DFT results

A freestanding sheet of GeAs2 [#55] (number of layers: 2) was studied in rVV10, where its cleavage energy equals 0.46 J m⁻².

Within LDA, the (110) surface of NiAlS2 [I-42d] (7.3 Å film) is found to have a total magnetic moment per atom of 0.23 μB/atom.

Cadmium on the tin site in Zr4NiSn [#124] (1/4 substitution) was studied in r2SCAN+SOC, where its electronic density of states near the Fermi level (within about 0.4 eV) equals 1.164 states/eV per atom.

Within r2SCAN+D3(BJ)-ATM, YPd2Ga [#62] is found to have a volume per atom of 18.0 Å³ per atom.

Mg substituting for Ti in TiS [P63/mmc] (1 in 18) was studied in PET-OMat-S (machine-learned potential), where its substitution energy equals 1.32 eV.

Within HSE06, the (010) surface plane of BaAg2GeS4 [#23] (t_film = 10.3 Å) is found to have a surface formation energy of 0.26 J m⁻².

Within r2SCAN+rVV10, the (100) surface plane of MnAg3Se4 [#121] (t_film = 11.7 Å) is found to have a calculated band gap of 0.00 eV.

Sr2Rh4InAs3 [#21] was studied in r2SCAN, where its lattice parameter a equals 6.035 Å, its b lattice parameter equals 6.043 Å and its c-axis length equals 10.58 Å.

Sc6Ge2PTe3 [#12] was studied in r2SCAN+SOC, where its electronic density of states near the Fermi level (within about 0.4 eV) equals 0.275 states/eV per atom.

The (110) surface plane of ZrTi2C3 [#139] (t_film = 8.9 Å) was studied in HSE06, where its electronic density of states near the Fermi level (within about 0.2 eV) equals 0.119 states/eV per atom.

A (110) film of YScCu (about 12 Å thick (on the ordered crystal's own axes), with Zn for the outermost Cu) was studied in HSE06, where its calculated band gap equals 0.00 eV.

Within HSE06, Ca3Sb2P [#173] (remark: doubtful: it includes the strain energy of another functional's geometry) is found to have a formation energy from the elements of -1.01 eV/atom.

Co2CuAl2 [R-3m] was studied in r2SCAN, where its electronic density of states near the Fermi level (within about 0.4 eV) equals 0.582 states/eV per atom, its DOS spin polarization near E_F equals -39.60 % and its largest atomic spin magnetic moment equals 1.605 μ_B.

The (010) surface plane of orthorhombic AgInSe2 (t_film = 17.1 Å) was studied in HSE06, where its calculated smallest valence-to-conduction band gap at the same k-point equals 1.540 eV. Measurements on bulk AgInSe2 (chalcopyrite, I-42d) find a band gap of 1.24 eV.

TiMoC [I41md] was studied in HSE06, where its electronic density of states near the Fermi level (within about 0.2 eV) equals 0.448 states/eV per atom.

Within HSE06, indium on the aluminum site (site 1 of 6) in RhCu3Al6 [#156] (1/18 substitution) is found to have a substitution energy of 0.53 eV.

The (111) surface plane of YbPt3 [#221] (t_film = 9.3 Å) was studied in r2SCAN+rVV10, where its electronic density of states near the Fermi level (within about 0.2 eV) equals 0.971 states/eV per atom.

CaCu3Si4O12 [#204] was studied in HSE06, where its volume per atom equals 8.3 Å³ per atom.

Within PET-MAD-S 1.6 (machine-learned potential), Y2PSe [#63] is found to have a volume per atom of 23.8 Å³ per atom.

Within PBEsol, zinc on the gold site in Cs5AuAs2 [#166] (1/4 substitution) (remark: doubtful) is found to have a substitution energy of 0.94 eV.

Within r2SCAN, the (11-20) surface of Ca2RhAl [R3m] (4.2 Å film) is found to have a work function Φ of 2.74 eV.

CdBeHg2Te4 [I-42m] was studied in r2SCAN+D4, where its m_e* equals 0.07 m₀.

Within r2SCAN, the (100) surface of Cd4HgSe5 [I-4m2] (6.5 Å film) is found to have an IP of 5.74 eV.

The (10-10) surface of Sc2FeCo3 [P63/mmc] (8.4 Å film) was studied in PBEsol, where its total magnetic moment per atom equals 0.78 μB/atom.

Within PBEsol, chromium on the silicon site (site 1 of 2) in keatite (SiO2) (1/12 substitution) is found to have a cell spin magnetic moment of 2 μ_B and a largest atomic spin magnetic moment of 1.517 μ_B.

Within mBEEF, a neutral Sc-on-Pd antisite (next to 3 In and 6 Sc) in Sc3Pd2In4 [P-6] (27-atom cell, from the pure elements) (remark: doubtful: it includes the strain energy of another functional's geometry) is found to have a defect formation enthalpy ΔH_f of 3.35 eV.

Within HSE06, TiNiAl5 [P4/mmm] is found to have an electronic density of states near the Fermi level (within about 0.4 eV) of 0.353 states/eV per atom.

A neutral Cu interstitial in NaSr3RuO6 [R-3c] (44-atom cell) was studied in r2SCAN (remark: not the ground state), where its cell spin magnetic moment equals 11 μ_B and its largest atomic spin magnetic moment equals 1.665 μ_B.

Within HSE06, the (11-20) surface of MgNi4P2 [R-3m] (9.4 Å film) is found to have a calculated band gap of 0.00 eV.

Aluminum on the gallium site in BiGaTeO6 [#149] (1/6 substitution) was studied in r2SCAN, where its calculated widest band gap in the vicinity of the Fermi level equals 2.884 eV and its calculated HOMO-LUMO gap equals 2.884 eV. As measured, undoped BiGaTeO6 (P312) has a band gap of 3.49 eV (298 K, UV-vis diffuse reflectance).

Within HSE06, ZrTiFe2H2 [C2/m] (remark: doubtful: the cells may be in different spin or electronic states, so their differences needn't come from the stated change) is found to have a volume per atom of 10.2 Å³ per atom.

InAlS2 [#12] was studied in PBEsol, where its formation energy from the elements equals -0.80 eV/atom.